With transition-state theory on r2SCAN+rVV10, we obtain for the reaction O-H* + Hf(NMe2)4 → O-Hf(NMe2)3* + HNMe2 (Hf(NMe2)4 = tetrakis(dimethylamido)hafnium) at a full inhibitor layer of pivalic acid (bound by tBuCOOH + OH* → C5H9O2* + H2O; 2.8 per nm²) on amorphous SiO2 with 4.1 OH/nm² (1.45 nm² slab cell, gas phase at 10 Pa) (remark: not checked against measurements; an unconfirmed saddle; one patch of a glass that a learned potential made; the slab has a lower form; with estimated vibrations) a log10 of the net rate per site in s⁻¹ at 150 °C, ignoring competing reactions of -5.6, a log10 of the net rate per site in s⁻¹ at 250 °C, ignoring competing reactions of -6.0 and a log10 of the net rate per site in s⁻¹ at 350 °C, ignoring competing reactions of -6.2.
Calculations on a Zn atom (bonded to 4 O; 3.80 Å from the defect) at an O vacancy (charge 0; the missing O was bonded to 2 Ga and 1 Zn; nearest metals Ga at 1.5 Å, Ga at 1.6 Å, Zn at 2.1 Å, Zn at 3.4 Å and Ga at 3.5 Å) in amorphous multicomponent oxide with In, Ga and Zn cations in a mole ratio of 1:2:1 with HSE06 on r2SCAN geometries (remark: such values missed their lab check; a learned potential made the glass) yield a C_Q (e²qQ/h) of ⁶⁷Zn of -16.9 MHz.
With optB88-vdW//r2SCAN+rVV10, we obtain for MoCl5 adsorbed on Ru(0001), with a full layer of H in fcc hollows (1.01 nm² cell) (remark: not checked against measurements; crowded by its periodic images; the adsorbed molecule is an ion) an energy of molecular adsorption, with negative values meaning bound of -0.78 eV.
With r2SCAN+rVV10, we obtain for cation-codoped polar orthorhombic ZrO2 containing Al (3.12% of cation sites) and Ta (3.12% of cation sites) (mechanically free, single Zr30AlTaO64 SQS, monodomain, long axis as 1, polarization as 3, sign of P taken from the fluorite reference) (remark: not checked against measurements) a piezoelectric stress coefficient e33 of -1.78 C/m², a piezoelectric stress coefficient e31 of -2.12 C/m², a piezoelectric stress coefficient e32 of -2.06 C/m², a piezoelectric stress coefficient e15 of -0.33 C/m² and a piezoelectric stress coefficient e24 of 0.80 C/m².
With ωB97M-V//ωB97X-D3(BJ), we obtain for the unimolecular decomposition InF2Cl⁻ → Cl⁻ + InF2 in vacuum (remark: not checked against measurements) an energy of dissociation at 0 K of 2.47 eV.
With transition-state theory on ωB97M-V//r2SCAN+rVV10, we obtain for the reaction [C2H3O2]* + HfCp2Cl2 → Cl* + [C2H3O2]Hf(C5H5)2Cl (HfCp2Cl2 = dichlorobis(cyclopentadienyl)hafnium) at a full inhibitor layer of acetic acid (bound by AcOH + NH2* → C2H3O2* + NH3; 4.3 per nm²), less one molecule per cell, on amorphous Si3N4 with 4.3 NH2 and 4.3 NH per nm² (1.16 nm² cell, gas at 10 Pa) (remark: not checked against measurements; its edge-sharing tetrahedra may be unusually reactive; one patch of a glass that a learned potential made; the slab has a lower form; with estimated vibrations) an Arrhenius activation energy for reaction from the adsorbed state (250 °C) of 2.60 eV, a log k (base 10, k in s⁻¹) for the surface reaction from the adsorbed state at 250 °C of -13.7, a log10 of the backward rate constant (s⁻¹) at 250 °C of -6.4, an E_a,des of the gaseous product at 250 °C (Arrhenius) of 0.89 eV, a log10 k in s⁻¹ for the product desorption step at 250 °C of 11.4 and a log10 of the probability of reaction per gas-surface collision at 250 °C of -20.9.
Calculations on the reaction H2* + F* → HF* + H* on Si-terminated IrSi(011) (axes b < a < c) with RPBE//rev-vdW-DF2 yield an E_act vs. separately adsorbed reactants of 1.54 eV.
With PBEsol (partly with r2SCAN force constants) + T-matrix and Boltzmann transport, we obtain for W on Ge's site in diamond-cubic Ge (space group Fd-3m) (neutral, 2 unpaired electrons) (remark: the same calculation in r2SCAN missed its lab check; leaves out scattering by the defect's spin or reorientation; from a small supercell, whose images affect the defect strongly; the host's gap nearly or wholly closes in this functional) a phononic thermal conductivity at room temperature with 1 × 10¹⁷ defects per cubic centimeter of 49.8 W m⁻¹ K⁻¹, a lattice thermal conductivity κ_L (300 K, 1e18 defects/cm³) of 49.0 W m⁻¹ K⁻¹, a κ_L at room temperature with 1 × 10¹⁹ defects/cm³ of 43.7 W m⁻¹ K⁻¹, a lattice thermal conductivity (LTC) with 1 × 10^20 defects/cm^3 at room temperature of 28.7 W m⁻¹ K⁻¹ and a lattice thermal conductivity (LTC) with 1 × 10^21 defects/cm^3 at room temperature of 11.9 W m⁻¹ K⁻¹.
With r2SCAN-D4/SMD//B3LYP-D4, we obtain for Si(CH3)2(OH)–OSi(OH)3 + HF2⁻(aq) (Si–O cleavage, low-k SiCOH cluster model) (direct reaction in 1 M etchant without forming an adduct, 3 extra explicit solvent waters) (remark: this method missed its lab check; a lower path may exist) an effective activation Gibbs energy at 25 °C (maximum rise above the lowest preceding minimum, reactants included) of 87.1 kJ/mol and a log10 of the Eyring rate constant per bond (s⁻¹) at 25 °C and 1 M etchant of -2.5.
Calculations on delta-HfN with RPBE//rev-vdW-DF2 (remark: not checked against measurements) yield a formation enthalpy of -1.5 eV atom⁻¹. In the lab, it shows a formation enthalpy of -374 kJ/mol (298 K).
Calculations on the dissociation step *CH3CH → *CH3 + *CH on the (110) facet of NiAl terminated by both Al and Ni with r2SCAN+rVV10//rev-vdW-DF2 (remark: not checked against measurements) yield a ΔE_rxn (species adsorbed separately) of -0.09 eV.
With r2SCAN meta-GGA, we obtain for a-Al2O3/a-InGaZnO4 interface with a nearby oxygen vacancy (distance from interface 1 into the amorphous InGaZnO4: 2.4 Å) (remark: one site in one model; a metastable level in HSE06; the glass itself may hold the carrier; the same calculation in HSE06 missed its lab check) a +1/0 trap level above the valence band edge of amorphous InGaZnO4 of 1.46 eV.
With rev-vdW-DF2, we obtain for selenium ad-atom on a free-standing single sheet of hexagonal BN (remark: not checked against measurements) a binding energy of the free neutral atom to the sheet (positive if bound) of 0.65 eV.
With r2SCAN+rVV10, we obtain for a Pca2_1 Hf0.5Zr0.5O2(001) ferroelectric capacitor with Co-terminated CoSi2(001) electrodes under short-circuit boundary conditions (8 cation planes thick, ordered alloy, fluorite-type CoSi2 strained to fit the film, abrupt single-domain model, polarization counted from cubic fluorite, polarized from bottom to top, with one O vacancy in the outermost layer at the top interface, one per 53 Å², neutral cell, planes counted from the interface that the polarization points away from) (remark: not checked against measurements; the electrode is strained by up to 5.1%) a change in band position relative to the Fermi level in cation plane 1 on introducing the defect of -0.04 eV, a change in band position relative to the Fermi level in cation plane 2 on introducing the defect of -0.07 eV, a change in band position relative to the Fermi level in cation plane 3 on introducing the defect of -0.10 eV, a change in band position relative to the Fermi level in cation plane 4 on introducing the defect of -0.12 eV, a change in band position relative to the Fermi level in cation plane 5 on introducing the defect of -0.14 eV and a change in band position relative to the Fermi level in cation plane 6 on introducing the defect of -0.15 eV.
With optB88-vdW//rev-vdW-DF2, we obtain for the reaction NH3* + F* → NH2* + HF* on Si-terminated NbSi2(10-12) (remark: the same calculation in rev-vdW-DF2 missed its lab check) an E_act vs. separately adsorbed reactants of 1.24 eV.
Calculations on the gas-phase dissociative electron attachment e⁻ + ZnMe(nBu) → ZnMe + nBu⁻ with PBE0-D3(BJ)//ωB97X-D3(BJ) (remark: not checked against measurements) yield a 0 K thermochemical limit for the reaction of 2.96 eV.
With ωB97X-D3(BJ), we obtain for the transition-state structure for vapor-phase formation of H2O and Si(OSiH3)3(NHC6H5) from C6H5NH2 and Si(OH)(OSiH3)3 (singlet path; second reactant: a molecular model of a lone silanol; surface modeled: silica) an incipient Si–N bond distance of 1.86 Å and a MBO of the forming Si–N bond of 0.86.
With HSE06 hybrid DFT, we obtain for Pt on Mo's site in free-standing monolayer 2H-MoTe2 (remark: such values missed their lab check) an ε(+/2+) − E_v of -0.22 eV, an E_c − ε(+/2+) of 1.79 eV, a vacuum-aligned ε(+2/+1) of -5.44 eV, an ε(0/+) − E_v of 0.29 eV, an E_c − ε(0/+) of 1.28 eV and a vacuum-aligned ε(+1/0) of -4.93 eV.
Calculations on a Zn atom (neighbours O at 1.87, 1.89, 2.13 and 2.18 Å; nearest metal Zn at 2.85 Å; 2.38 Å from the defect) at an O vacancy (charge +2; the missing O was bonded to 1 In, 2 Ga and 1 Zn; nearest metals In at 2.2 Å, Zn at 2.4 Å, Ga at 2.5 Å, Ga at 2.8 Å and In at 3.1 Å) in amorphous phase of InGaZnO4 (3 K/ps quench) with LAK on r2SCAN geometries (remark: such values missed their lab check; a learned potential made the glass; the sign means little, as η is near 1) yield a C_Q (e²qQ/h) of ⁶⁷Zn of -40.6 MHz and a η_Q of 0.91.
Calculations on an ordered monolayer of the phosphonic acid C8H19O3P (R-PO(OH)2 → RPO3H* + ½ H2, R = octyl) on bare (111)-oriented silver surface (packing density 3.47 molecules/nm², 1 per supercell) with rev-vdW-DF2 (remark: this kind of calculation missed its lab check; such tilts were far too large) yield a chain tilt angle from the surface normal of 54 °.
With r2SCAN+rVV10, we obtain for C2H6 on clean monoclinic HfO2(-111) (non-dissociative adsorption, θ = 0.76 nm⁻²) a q_ads (Bader, net) of 0.01 e and a vacuum energy level shift on adsorption of -0.27 eV.
Calculations on the reaction EtOH → OEt* + H* (by O-H scission; EtOH = ethanol) on hydroxylated m-ZrO2(-111) with 4.5 bridging OH/nm² (1.33 nm² slab cell, gas phase at 10 Pa) with transition-state theory on HSE06-D3(BJ)//r2SCAN+rVV10 (remark: r2SCAN+rVV10 missed its lab check on sticking probabilities; a lower path may exist; includes a rearrangement of the surface; with estimated vibrations) yield a log k (base 10, k in s⁻¹) for the surface reaction from the adsorbed state at 250 °C of 9.0.
Calculations on dissociative electron capture by Ge(NH2)2 in the gas phase giving Ge(NH2) + NH2⁻ with ωB97M-V//ωB97X-D3(BJ) (remark: not checked against measurements) yield a 0 K thermochemical limit for the reaction of 2.93 eV.
With r2SCAN molecular dynamics, we obtain for one impact of a neutral 15 eV Ar atom on Si(100)-(2×1), with one Br on each dimer atom (incident along the normal, aimed at a point 0.1 Å from the highest atom, which is Br, on a line that passes 0.10 Å from Br 2.1 Å above the top and 0.70 Å from Si at the top, slab at 0 K) (remark: not checked against measurements; one trajectory, not a mean) an outgoing kinetic energy of the scattered argon projectile of 2.92 eV, a final-to-initial energy ratio of scattered Ar of 19.5 %, an exit angle of the scattered Ar from the surface normal of 11 ° and a scattering angle of reflected Ar relative to the incident direction of 169 °.